First-principles data

Ti2Pd2Au [Cmcm] by r²SCAN, at 300 K with vibrations => V(300 K) from r2SCAN with phonon contributions 16.08 Å³ per atom
NaV₂O₄ [Pmmn, No. 59] by r²SCAN, at 300 K with vibrations => V(300 K) from r2SCAN with phonon contributions 12.00 Å³ per atom; vs lab value: NaV2O4 (C2/c): volume = 11.58 Å³/atom (293 K, diffraction)
Sc₃InO [Pm-3m, No. 221] by r²SCAN+rVV10, at 300 K with vibrations => V(300 K) from r2SCAN with phonon contributions 17.49 Å³ per atom
ZnMnSnO₄ [P4₁22, No. 91] by r²SCAN, at 300 K with vibrations => V(300 K) from r2SCAN with phonon contributions 12.16 Å³ per atom
Ca₂RuO₄ [P2₁/c, No. 14] by r²SCAN, at 300 K with vibrations => V(300 K) from r2SCAN with phonon contributions 12.67 Å³ per atom; vs lab value: Ca2RuO4 (Pbca): volume = 12.69 Å³/atom (diffraction)
FeTiTe [F-43m] by r²SCAN, at 300 K with vibrations => V(300 K) from r2SCAN with phonon contributions 16.78 Å³ per atom
Sc4Bi3 [I-43d] by r²SCAN+rVV10, at 300 K with vibrations => V(300 K) from r2SCAN with phonon contributions 25.29 Å³ per atom
Ti₄MoC₅ [R-3m, No. 166] by r²SCAN, at 300 K with vibrations => V(300 K) from r2SCAN with phonon contributions 10.26 Å³ per atom
Ca₂ZrO₄ [Pbam, No. 55] by r²SCAN, at 300 K with vibrations => V(300 K) from r2SCAN with phonon contributions 13.41 Å³ per atom
U₂RhC₂ [I4/mmm, No. 139] by r²SCAN, at 300 K with vibrations => V(300 K) from r2SCAN with phonon contributions 15.33 Å³ per atom
YCu2 [Imma] by r²SCAN, at 300 K with vibrations => V(300 K) from r2SCAN with phonon contributions 17.92 Å³ per atom; vs lab value: volume = 18.07 Å³/atom (diffraction)
Sc₂CdN [Pmmn, No. 59] by r²SCAN, at 300 K with vibrations => V(300 K) from r2SCAN with phonon contributions 16.90 Å³ per atom
La₂Ni₄GeP₃ [P4mm, No. 99] by r²SCAN, at 300 K with vibrations => V(300 K) from r2SCAN with phonon contributions 16.23 Å³ per atom
Cu₄TiTe₄ [I-42m, No. 121] by r²SCAN, at 300 K with vibrations => V(300 K) from r2SCAN with phonon contributions 24.11 Å³ per atom
chalcopyrite CuAlTe₂ by r²SCAN, at 300 K with vibrations => V(300 K) from r2SCAN with phonon contributions 27.68 Å³ per atom
rock-salt TiN [Fm-3m, No. 225] by r²SCAN, at 300 K with vibrations => V(300 K) from r2SCAN with phonon contributions 9.58 Å³ per atom; vs lab value: volume = 9.51 Å³/atom (diffraction)